Simulation summary

calcium telluride [I-4m2] was studied in r2SCAN+rVV10, where its volume equals 37.3 Å³/atom. When CaTe (Fm-3m) is measured, the volume is 31.93 Å³/atom (diffraction).
Sc6SbSe4 [Cmcm] was studied in DFT-PBEsol, where its volume equals 20.6 Å³/atom.
nickel aluminum silicide (Ni4AlSi3) [Pm] was studied in DFT-r2SCAN, where its volume equals 12.1 Å³/atom.
ScHfZr4Ge4 [P4/m] was studied in DFT-r2SCAN, where its volume equals 19.4 Å³/atom.
Bi(N3)3 [P-1] was studied in r2SCAN+D4, where its volume equals 13.7 Å³/atom.
Within r2SCAN+rVV10, OsSbTe [P21/c] is found to have a volume of 22.4 Å³/atom.
zinc tantalum oxide (ZnTaO3) [P-1] was studied in r2SCAN+rVV10, where its volume equals 13.6 Å³/atom.
Rb5AsS4Br2 [Amm2] was studied in r2SCAN+rVV10, where its volume equals 35.9 Å³/atom.
Within DFT-r2SCAN, GaSiO3 [C2/c] is found to have a volume of 15.1 Å³/atom.
hafnium zirconium nitride (Hf5ZrN5) [C2/m] was studied in DFT-r2SCAN, where its volume equals 12.7 Å³/atom.
HgCs2AsBr6 [Fm-3m] was studied in r2SCAN+rVV10, where its volume equals 33.8 Å³/atom.
Within DFT-r2SCAN, scrutinyite-type tin dioxide is found to have a volume of 11.9 Å³/atom. In experiments on SnO2 (P42/mnm), the volume is 11.91 Å³/atom (diffraction).